DFT results

crystal; space group; theory; calculated smallest direct band-gap energy Eg,dir [eV]; measured
AgSbS2; Pnma, no. 62; HSE; 1.20; AgSbS2 (miargyrite, monoclinic, Cc): band gap = 1.72 eV (powder, diffuse reflectance spectroscopy)